DFT results

r2SCAN+rVV10 gives AuIrSe4 (space group P2/m) (no spin) a ΔHf of -0.29 eV atom⁻¹. r2SCAN predicts that Ru2BaO6 (space group P-31m, trigonal) has a net magnetic moment μ of 0.00 μB/atom. r2SCAN+rVV10 predicts that a (001) slab of Ga3In2Cu3P2S6 (space group P-4m2, tetragonal) has an E_surf of 0.49 J/m². LDA+U, by the generalised Bloch theorem predicts that Mn3YO5 (space group R3m, rhombohedral) has a pitch length of the magnetic spiral calculated with the generalized Bloch theorem of 10 Å. r2SCAN+U gives Fe7Mo3O18 (space group Cmmm) a calculated smallest direct gap of 0.17 eV. G0W0 with spin-orbit coupling gives beta-TeO2 (space group Pbca) a calculated band-gap energy of 3.76 eV. Experimentally, TeO2 (Pbca) has an optical gap of 3.7 eV (optical absorption). r2SCAN gives Rh3La2C2 (space group P6_3/mmc, hexagonal) a ΔHf of -0.35 eV atom⁻¹. r2SCAN gives SnMgYLuO6 (space group P2_1, monoclinic) a net magnetic moment μ of 0.00 μB/atom. r2SCAN+U gives PtCu2Y2SrBa2O10 (space group C2/m, monoclinic) a site magnetic moment (max.) of 0.64 Bohr magnetons, a net magnetization of 0.00 T and a min(E_non-FM) − EFM of -3 meV per magnetic atom. r2SCAN predicts that a (110) slab of L12 Fe3Ge has an E_surf of 2.06 J/m². r2SCAN predicts that Ge2WO5 (space group C2, monoclinic) has a V/N of 16.2 A^3/atom. r2SCAN predicts that a (001) slab of Co2FeLi (space group P4/mmm, tetragonal) (another cut) has an E_surf of 1.31 J/m². r2SCAN gives Ti2Fe2Co2SnGe (space group P-4m2) a modulus of rigidity of 101 GPa and a Young's modulus E of 251 GPa. HSE06 predicts that Ag3MnNO3F6 (space group P1, triclinic) has a calculated band-gap energy of 2.75 eV. r2SCAN+U predicts that NiLa2O5 (space group Cm, monoclinic) has a density of 6.66 g/cm³, a decomposition energy (negative if stable) of 78 meV atom⁻¹ and a total DOS at the Fermi energy of 0.10 per eV per atom. HSE06 gives Cu7LaO12 (space group Im-3, cubic) a calculated smallest direct gap of 1.96 eV, a density of 6.69 g/cm³ and a decomposition energy (negative if stable) of 203 meV atom⁻¹.